hybrid DFT (HSE06) run on wurtzite ZnTe in P63mc, -0.8% biaxial strain in the (10-10) plane finished: mean electron mass = 0.12 m_e; vs experiment: unstrained ZnTe (F-43m): electron mass 0.13 m_e
MN15-L run on Zn₃Se₂Te in I4̄m2, +3% uniaxial strain along [100] finished: computed smallest direct gap = 1.591 eV
vdW-DF-cx run on CdSiP2 in I-42d, -2.4% uniaxial strain along [110], other dimensions held finished: hole mass (harmonic mean over directions) = 0.282 m_e; vs experiment: unstrained CdSiP2 (chalcopyrite, I-42d): hole mass 0.7 m_e
MACE-MPA-0 (machine-learned potential) run on Pd2CoNi4 in Imm2 (remark: without LO-TO splitting) finished: top optical phonon = 237 cm-1
MACE-MPA-0 (machine-learned potential) run on magnesium zinc vanadium oxide (Mg₃ZnV₂O₈) in R3̄m, +1.2% uniaxial strain along [0001] finished: volume = 11 Å³/atom
TM run on GaB₂As₃ in P6₃mc, +0.5% biaxial strain in the (0001) plane finished: computed band gap = 0.0 eV
HSE06+D3 run on C₄H₈N₂O₂Se in P1̄, at 4.5 GPa finished: longest distance from C to its first shell of neighbours = 1.394 Å, change in volume = -17.73 %
hybrid DFT (HSE06) run on molybdenum palladium telluride (MoPdTe₄) in P2₁/c (remark: without LO-TO splitting) finished: top optical phonon = 216 cm-1
DFT (PBEsol) run on CdZn₃S₂Se₂ in Pmm2 finished: computed band gap = 1.1 eV
optB88-vdW run on Mg5FeS6 in C2/m (remark: doubtful: it includes the strain energy of another functional's geometry) finished: energy of formation = -1.4 eV/atom
DFT (PBEsol) run on Ir₂Sn₂SeS in Pc finished: volume = 19 Å³/atom
DFT (PBEsol) run on zirconium niobium carbide (Zr₅NbC₅) in C2/m finished: elastic Debye temperature = 644.9 K
PET-OMat-S (machine-learned potential) run on intermetallic Nb₂RhCu₃Al₂ in P3m1 finished: elastic constant C44 = 63.49 GPa, Poisson's ratio (Hill average) = 0.307, longitudinal speed of sound in a polycrystal = 5.724 km/s, transverse speed of sound in a polycrystal = 3.019 km/s, elastic Debye temperature = 408.5 K
hybrid DFT (HSE06) run on silver titanium fluoride (Ag₃TiF₇) in R3m finished: onset of strong absorption (10 per μm) = 4.111 eV, reflectance at 589 nm = 8.216 %, refractive index at 589 nm = 1.804, extinction coefficient at 589 nm = 0.000, refractive index at 193 nm = 1.720, extinction coefficient at 193 nm = 0.475
hybrid DFT (HSE06) run on RaSrSTe in P2₁/m, Pm order with 50% unlike pairs finished: volume = 37 Å³/atom
DFT (LDA) run on intermetallic Fe₆CoNi₅ in P2/m, at 9 GPa finished: computed band gap = 0.0 eV
DFT (PBEsol) run on Sr₃ZrTiRuO₉ in Amm2 finished: energy of formation = -2.8 eV/atom
HSE03 run on Ti3W3C4 in P3m1 finished: computed band gap = 0.0 eV
mTASK run on intermetallic MoFeIr₂ in P4/mmm finished: computed band gap = 0.0 eV
DFT (PBEsol) run on yttrium oxide (Y₄O₃) in I4/mmm finished: volume = 16 Å³/atom
DFT (PBEsol) run on CsVN2 in Fd-3m, -1% uniaxial strain along [110] finished: volume = 18 Å³/atom
r2SCAN+D3(BJ) run on 6R-tantalum disulphide in R3m, -4.5% biaxial strain in the (0001) plane, other dimensions held finished: computed band gap = 0.0 eV
r2SCAN+SOC run on intermetallic Zr₂Ti₂Hg in Cmmm finished: density of states within about 0.2 eV of the Fermi level = 1.125 states/eV per atom
N12 run on Bi₂PS in R3̄m, on the lattice of Bi2AsS (remark: doubtful) finished: density of states within about 0.2 eV of the Fermi level = 0.400 states/eV per atom